First-principles data

GGA-PBEsol run on rhombohedral titanium molybdenum nitride Ti4MoN5 [R-3m], under uniaxial strain of +3% in the [0001] direction finished: volume = 10 A^3/atom
PET-MAD-S 1.6 (machine-learned potential) run on Ti2Ni [Fd-3m], +2.4% uniaxial strain along [001] finished: volume = 15 A^3/atom; vs experimental value: unstrained Ti2Ni (Fd-3m): volume 15.11 Å³/atom (diffraction)
GGA-PBEsol run on tetragonal In [I4/mmm] finished: volume = 26 A^3/atom; vs experimental value: volume 26.14 Å³/atom (diffraction)
GGA-PBE run on beta-CuCl, +1% biaxial strain parallel to (0001) finished: volume = 20 A^3/atom; vs experimental value: unstrained CuCl (P63mc): volume 21.25 Å³/atom (diffraction)
MACE-MPA-0 (machine-learned potential) run on trigonal ordered K1.5Na0.5TeO3 [P-3] finished: volume = 19 A^3/atom
GGA-PBEsol run on TiVMnCo [P4mm] finished: volume = 12 A^3/atom
GFN1-xTB (tight binding) run on monoclinic cobalt nickel silicide CoNi3Si4 [Pm] finished: volume = 13 A^3/atom
GGA-PBEsol run on tetragonal hafnium tantalum niobium carbide HfTa3NbC5 [I4mm], -1.5% biaxial strain parallel to (100) finished: volume = 11 A^3/atom
PET-OMat-S (machine-learned potential) run on tetragonal ruthenium nickel silicide Ru2NiSi6 [I4/mmm] finished: volume = 15 A^3/atom
PET-OMAD-S (machine-learned potential) run on GaInSb2 [P3m1] finished: volume = 32 A^3/atom
rigid-ion Morse (force field) run on orthorhombic ordered Ge0.5Si0.5O2 [Pnc2] finished: volume = 9 A^3/atom
GGA-PBEsol run on epsilon-SnCu3 [Pmmn], +1.2% biaxial strain parallel to (001) finished: volume = 14 A^3/atom; vs experimental value: unstrained SnCu3 (Pmmn): volume 14.05 Å³/atom (diffraction)
rigid-ion Morse (force field) run on cubic ordered Ba0.5Ca0.5TiO3 [Fm-3m], -1.2% biaxial strain parallel to (001) finished: volume = 12 A^3/atom
GGA-PBEsol run on alpha-TeO2 finished: volume = 14 A^3/atom; vs experimental value: volume 14.66 Å³/atom (diffraction)
EAM (force field) run on orthorhombic intermetallic Fe2Co3Ni3 [Fmmm] finished: volume = 11 A^3/atom
PET-OMat-S (machine-learned potential) run on baddeleyite (ZrO2) finished: volume = 12 A^3/atom; vs experimental value: volume 11.70 Å³/atom (diffraction)
vdW-DF run on trigonal zirconium tin sulfide ZrSn4S10 [P-3m1] finished: volume = 26 A^3/atom
PET-OMat-S (machine-learned potential) run on cubic nickel aluminum carbide Ni3AlC [Pm-3m] finished: volume = 11 A^3/atom
GGA-PBEsol run on HfZr2GeO8 [Amm2], at 3 GPa finished: volume = 11 A^3/atom
GGA-PBE run on ZrHf2TiS8 [C222], +2% uniaxial strain along [001] finished: volume = 23 A^3/atom
GGA-PBEsol run on tetragonal vanadium tantalum oxide VTaO4 [P-4m2] finished: volume = 10 A^3/atom
PBE+D3(BJ) run on monoclinic ordered MoS1.5Se0.5 [P21/m], under uniaxial strain of +1.5% in the [010] direction finished: volume = 18 A^3/atom
PET-OMat-S (machine-learned potential) run on MoFeAl [I4mm] finished: volume = 13 A^3/atom
DFT-LDA run on FeSi-type RuSi [P213], +2.4% biaxial strain parallel to (001) finished: volume = 13 A^3/atom